Computed values

| Crystal | Symmetry | Case | experimental value | Functional | Remark | Result |
|---|---|---|---|---|---|---|
| Al<sub>5</sub>As<sub>4</sub>InP<sub>2</sub> | No. 8 | - | - | evGW@r2SCAN | - | calculated smallest direct gap 2.284 eV |
| indium gallium aluminum arsenide (In<sub>4</sub>Ga<sub>2</sub>AlAs<sub>7</sub>) | No. 5 | (001) biaxial strain, ε = +0.8% | - | hybrid DFT (HSE06) | - | calculated smallest direct gap 0.814 eV; energy relative to the unstrained cell 1.185 meV/atom; mean in-plane stress, positive in tension 0.942 GPa |
| ILaO<sub>4</sub>Y<sub>2</sub> | No. 123 | - | - | MS2 | - | calculated smallest direct gap 2.230 eV |
| C30H10F6N2O4S2 | P21/c | - | - | HISS | - | calculated smallest direct gap 1.684 eV |
| In2Ga3P4As | R3m | - | - | hybrid DFT (HSE06) | - | calculated smallest direct gap 1.073 eV |
| wurtzite indium(III) antimonide | No. 186 | under +1.12% shear between [11-20] and [0001] | unstrained InSb (ZnS type, F-43m): band gap = 0.17 eV (298 K) | DFT (r2SCAN) | doubtful: the gap is so narrow that the bands may be crossed or inverted | calculated smallest direct gap 0.060 eV |
| monoclinic barium bismuthate | No. 12 | under +5.4% shear between [010] and [100] | - | DFT (r2SCAN) | - | calculated smallest direct gap 1.207 eV |
| iron nitride (Fe<sub>3</sub>N<sub>2</sub>) | No. 167 | 120° spin structure | - | hybrid DFT (HSE06) | doubtful | calculated smallest direct gap 0.608 eV |
| La<sub>2</sub>STe<sub>2</sub> | No. 166 | - | - | PBE0-1/3 | - | calculated smallest direct gap 2.984 eV |
| AlAsIn<sub>3</sub>P<sub>3</sub> | No. 156 | - | - | DFT-PBEsol | - | calculated smallest direct gap 0.572 eV |
| Rb<sub>2</sub>SeTeTl<sub>2</sub> | No. 15 | in the Cs<sub>2</sub>Rb<sub>2</sub>TeSe lattice | - | DFT-PBEsol | - | calculated smallest direct gap 1.095 eV |
| C<sub>14</sub>H<sub>14</sub>N<sub>4</sub>O<sub>6</sub> | No. 2 | at 1.5 GPa | - | TPSSh | - | calculated smallest direct gap 3.030 eV |
| intermetallic Rb3KZn2Pb2 | Pm, monoclinic | on the lattice of Rb3KCd2Pb2 | - | hybrid DFT (HSE06) | - | calculated smallest direct gap 0.698 eV |
| Cd<sub>3</sub>PbSSe<sub>3</sub> | No. 156 | - | - | GLLB-SC | - | calculated smallest direct gap 2.185 eV |
| Ga<sub>4</sub>InP<sub>4</sub>Sb | No. 44 | (001) biaxial strain, ε = -1% | - | hybrid DFT (HSE06) | - | calculated smallest direct gap 0.887 eV; energy relative to the unstrained cell 1.907 meV/atom; mean in-plane stress, positive in tension -1.286 GPa |
| AgCdCuGeSe<sub>2</sub>Te<sub>2</sub> | No. 1 | -2% axial strain in the [010] direction | - | SCAN+rVV10 | doubtful: the gap is so narrow that the bands may be crossed or inverted | calculated smallest direct gap 0.113 eV |
| indium gallium nitride (In<sub>4</sub>GaN<sub>5</sub>) | No. 119 | - | Ga0.2In0.8N (alloy, P63mc): band gap = 0.98 eV (film, 10 K, photoluminescence) | HSE12 | - | calculated smallest direct gap 1.108 eV |
| potassium aluminum hydride (K<sub>2</sub>AlH<sub>5</sub>) | No. 123 | - | - | hybrid DFT (HSE06) | - | calculated smallest direct gap 3.705 eV; shear modulus (Hill average) 15.19 GPa; Young's modulus (Hill average) 36.73 GPa; elastic constant C11 43.99 GPa; elastic constant C12 1.58 GPa; elastic constant C13 10.35 GPa |
| 15R-silicon carbide | - | under +2.25% shear between [11-20] and [1-100] | unstrained SiC (3C, F-43m): smallest direct gap = 6.0 eV (298 K) | hybrid DFT (HSE06) | - | calculated smallest direct gap 4.245 eV |
| cesium rubidium platinum hydride (CsRbPtH<sub>4</sub>) | No. 119 | -1% axial strain in the [100] direction | - | rVV10 | - | calculated smallest direct gap 2.380 eV |
| C<sub>8</sub>H<sub>8</sub>N<sub>4</sub>O<sub>2</sub> | No. 14 | at 1.5 GPa | - | HSE06+D3 | - | calculated smallest direct gap 5.638 eV |
| silver lithium tungsten oxide (AgLiWO<sub>4</sub>) | No. 82 | - | - | hybrid DFT (HSE06) | - | calculated smallest direct gap 5.003 eV |
| Bi<sub>4</sub>SSe<sub>4</sub>Te | No. 12 | - | - | hybrid DFT (HSE06) | - | calculated smallest direct gap 0.863 eV |
| MgCdSeTe | R3m | -1% biaxial strain in the (10-10) plane | - | GW (G0W0 from r2SCAN) | - | calculated smallest direct gap 2.166 eV |
| Cl<sub>4</sub>HLi<sub>5</sub> | No. 139 | +2% axial strain in the [110] direction | - | HSE03 | - | calculated smallest direct gap 5.563 eV |
| CuHgLiS<sub>4</sub>Si | No. 82 | - | - | HSE12s | - | calculated smallest direct gap 2.435 eV; hole mass (harmonic mean over directions) 2.090 m_e |
| C<sub>4</sub>H<sub>6</sub>Cl<sub>10</sub>Ge<sub>4</sub> | No. 2 | -0.5% axial strain in the [010] direction | - | HISS | - | calculated smallest direct gap 6.009 eV |
| tungsten tin oxide (WSnO<sub>4</sub>) | No. 52 | under +1.5% shear between [001] and [100] | unstrained WSnO4 (β, P213): optical gap = 2.91 eV (powder, microcubes) | hybrid DFT (HSE06) | - | calculated smallest direct gap 2.223 eV; energy relative to the unstrained cell 0.316 meV/atom; shear stress 0.386 GPa |
| C<sub>5</sub>FeO<sub>5</sub> | No. 15 | at 3 GPa | - | r2SCAN0 | - | calculated smallest direct gap 5.725 eV |
| GePd<sub>2</sub>S<sub>6</sub> | No. 12 | - | - | HSE06+D3(BJ) | - | calculated smallest direct gap 1.379 eV; median energy of the optical transitions 3.150 eV |
| silver orthophosphate | No. 215 | - | - | hybrid DFT (HSE06) | - | calculated smallest direct gap 2.923 eV |
| indium vanadate-V | - | (100) biaxial strain, ε = -1% | - | DFT-PBEsol | - | calculated smallest direct gap 1.696 eV |